Calculated properties

Compound, Symmetry, System, Functional, Remark, Result, measured
TlGeSbI6, P312, -, PBEsol, without LO-TO splitting, highest-frequency Γ mode without LO–TO splitting 155 1/cm, -
B2 nickel monoaluminide, "Pm-3m, no. 221", -, EAM (force field), -, atomic volume 11.4 A^3/atom, volume = 11.96 Å³/atom (diffraction)
Zn2PdMg3, "P4/mmm, no. 123", -, PBEsol, -, compression modulus 68 GPa, -
cesium titanium(IV) chloride, "Fm-3m, no. 225", -, r2SCAN, without LO-TO splitting, highest-frequency Γ mode without LO–TO splitting 327 1/cm, -
NiMo2, "I4/mcm, no. 140", -, EAM (force field), -, atomic volume 14.2 A^3/atom, -
KSO4, "P-1, no. 2", -, r2SCAN, -, calculated bandgap energy 4.62 eV, -
GeSi5C5Sn, "P3m1, no. 156", -, HSE06, -, calculated bandgap energy 0.00 eV, -
RbLiSO4, F-43m, -, r2SCAN, -, ΔEf -2.09 eV atom⁻¹, -
Rh9Cr2V, "P-3m1, no. 164", -, PBEsol, -, softest optical mode frequency at q = 0 (negative if unstable) 110.4 1/cm, -
Zn6Te5S, "Cm, no. 8", -, HSE06+D3(BJ), -, calculated bandgap energy 1.59 eV, -
AgLuFr2Br6, "Fm-3m, no. 225", -, r²SCAN+D3(BJ)-ATM, -, softest optical mode frequency at q = 0 (negative if unstable) 25.49 1/cm; ε∞ (isotropic average) 3.477; polarization-averaged long-wavelength refractive index 1.865; refractive index difference ne − no 0.000, -
Al2Fe7, "P-3m1, no. 164", "biaxial ε∥ = +2.4%, (0001) plane", HSE06, -, D(E) averaged from about 0.2 eV below to about 0.2 eV above EF 0.352 states/eV per atom; near-EF spin polarization -31.99 %; largest local magnetic moment (spin contribution) 3.099 Bohr magnetons; E_strain 15.27 meV atom⁻¹; half-trace of the in-plane stress tensor (compression negative) 7.598 GPa, -